formula, symmetry, system, functional, remark, calculated smallest direct gap [eV], experiment
CdHgBr₄, #115, -, HSEsol, -, 2.722, -
HfTiO4, I-4m2, +0.75% shear strain between [110] and [001], PBE, "doubtful: the cells may differ in a second way, such as a distortion that only some of them made, so their differences needn't come from the stated change", 2.811, -
rutile tin(IV) oxide, #136, -2% biaxial strain in the (001) plane, HSE06@PBE, -, 2.549, unstrained SnO2 (P42/mnm): band gap 3.5 eV (approximate)
anhydrous cadmium sulfate, #82, -, HSE06@PBE, -, 5.959, -
hafnium zirconate, #65, -, GW (G0W0 from PBE), -, 5.140, -
HgCdSe₂, #156, -, r²SCAN, doubtful: the gap is so narrow that the bands may be crossed or inverted, 0.129, -
CdZnW₂O₈, #3, +1.6% uniaxial strain along [001], HSE06@PBE, -, 4.694, -
boron monophosphide, #187, -, HSE06, -, 1.249, "BP (F-43m): smallest direct gap 4.25 eV (film, photo- and electroreflectance)"
Al₃P₂Sb, #44, -, r2SCAN0, -, 2.341, -
ScAl₃O₆, #146, -, r²SCAN, -, 5.875, -
matlockite-type CaFI, P4/nmm, -, r2SCAN+D3(BJ), -, 4.764, -
Sn₂HfS₆, #164, "-3% biaxial strain in the (0001) plane, other dimensions held", r2SCAN+D3(BJ), -, 1.810, -
Cs₂Ba₂Cl₃Br₃, #25, on the lattice of Cs2Pb2Cl3Br3, PBEsol, -, 4.165, -
InAlO₃, #74, -, r²SCAN, -, 2.584, -
BaGeO₂, -, sheet, HSE06, -, 2.781, -
CaMg3O8, R-3, -, HSE06@PBE, -, 5.873, -
Mg3CdGe4O8, Pm, -, r2SCAN+rVV10, -, 1.746, -
La2Se2HI, Pmm2, +2% biaxial strain in the (100) plane, optB88-vdW, -, 0.555, -
HfSn3S8, R-3m, +1.5% biaxial strain in the (0001) plane, optB88-vdW, -, 0.710, -
2H-silver gallate, -, -, GW (G0W0 from PBE), -, 2.805, AgGaO2 (Pna21): band gap 2.19 eV (powder)
BaCaMg₄As₄, #10, -0.8% biaxial strain in the (001) plane, PBE, -, 1.161, -
Li8HfO6, R-3, +0.8% biaxial strain in the (0001) plane, HSE06@PBE, -, 7.310, -
titanium(IV) oxide, #29, on the lattice of HfO2, PBEsol0, -, 4.194, "unstrained TiO2 (anatase, I41/amd): smallest direct gap 3.98 eV (experiment quoted from earlier work)"
In₆AlP₇, #119, +1.5% biaxial strain in the (001) plane, LDA, -, 0.816, -